With optB88-vdW, we obtain for TaSi (P63/mmc) (at 1.5 GPa) a mean atomic volume of 20.7 Å³/atom.

Calculations on Al4GaB7N12 (P3m1) with PET-OMat-S (machine-learned potential) yield a mean atomic volume of 8.0 Å³/atom.

Measurements on unstrained FeCr2O4 (Fd-3m) find a volume of 10.50 Å³/atom (diffraction). With PET-OMat-S (machine-learned potential), we obtain for FeCr2O4 (Fd-3m) (-2% uniaxial strain along [110]) a mean atomic volume of 11.1 Å³/atom.

In experiments on Pt3Fe (Pm-3m), the volume is 14.42 Å³/atom (diffraction). With PBEsol, we obtain for Pt₃Fe (P4/mmm, no. 123) a mean atomic volume of 14.3 Å³/atom.

Calculations on AlBAs₂ (P6̄2m, no. 189) with rev-vdW-DF2 (remark: doubtful) yield a mean atomic volume of 19.8 Å³/atom.

With r2SCAN, we obtain for SnGe (P3m1, no. 156) ((0001) plane strained biaxially by +2%) a mean atomic volume of 29.8 Å³/atom.

Calculations on HfSiC₂ (P6₃mc, no. 186) ((0001) plane strained biaxially by +0.8%) with SevenNet-0 (machine-learned potential) yield a mean atomic volume of 12.9 Å³/atom.

Calculations on Sn₇C (P3m1, no. 156) with GFN1-xTB (tight binding) yield a mean atomic volume of 28.3 Å³/atom.

With PBEsol, we obtain for Zn₂Hg₂S₃Se (P3m1, no. 156) a mean atomic volume of 23.0 Å³/atom.

Calculations on MnCdAsCl (R3m, no. 160) ((101̄0) plane strained biaxially by +1%) with PBE (remark: not the ground state) yield a mean atomic volume of 27.9 Å³/atom.

With r2SCAN, we obtain for SnGe₂Si₃N₈ (C2, no. 5) ((001) plane strained biaxially by -2.4%) a mean atomic volume of 10.6 Å³/atom.

With PBE+D3(BJ), we obtain for MoTaS₄ (P6̄m2, no. 187) ((0001) plane strained biaxially by +1%) a mean atomic volume of 18.4 Å³/atom.